Zn2PN3 (Cmc21)
functional: a hybrid's calculation of manganese's light (HSE06 ΔSCF on r2SCAN+U's structure, scaled to measurement)
luminescence energy of divalent manganese: 1.878 eV

Ca6HfO8 (Fm-3m)
functional: a hybrid's calculation of manganese's light (HSE06 ΔSCF on r2SCAN+U's structure, scaled to measurement)
luminescence energy of divalent manganese: 2.106 eV